Q: What does PBEsol give for ordered Rb0.5Li0.5TaO3 (Fm-3m, cubic) (at a pressure of 7.5 GPa)?
A: The average volume per atom is 12.2 A^3/atom.

Task: estimate the rSCAN result for ordered In0.5Ga0.5S0.5Te0.5 (Pmn2_1, orthorhombic).
Answer: hole conductivity effective mass (directional harmonic mean) 0.364 m₀

Task: estimate the MACE-MPA-0 (machine-learned potential) result for the chromium tantalum nitride CrTaN2 (P4/mmm, tetragonal).
Answer: average volume per atom 9.8 A^3/atom

Q: What does PBEsol give for TiGeSi (C2/c, monoclinic)?
A: The average volume per atom is 14.6 A^3/atom.

In experiments on unstrained LaP (Fm-3m), the volume is 27.34 Å³/atom (diffraction).
Task: estimate the PBEsol result for rock-salt lanthanum monophosphide ((001) biaxial strain, ε = -2.4%).
Answer: average volume per atom 25.7 A^3/atom

Task: estimate the GFN1-xTB (tight binding) result for HfZrTi2S8 (Cmm2) (+2% biaxial strain in the (001) plane, other dimensions held).
Answer: hole conductivity effective mass (directional harmonic mean) 0.309 m₀, ΔE vs. the undeformed cell 8.836 meV per atom and average in-plane stress (tensile positive) 3.309 GPa

Q: What does PBE+U give for CoVO2F4 (P3_1, trigonal)?
A: The lattice constant a is 5.311 Å and the c is 13.26 Å.

In the lab, PbS (Fm-3m) shows a formation enthalpy of -0.5203 eV/atom (298 K).
Task: estimate the PW91 result for galena (PbS) (Fm-3m).
Answer: ΔHf -0.57 eV atom⁻¹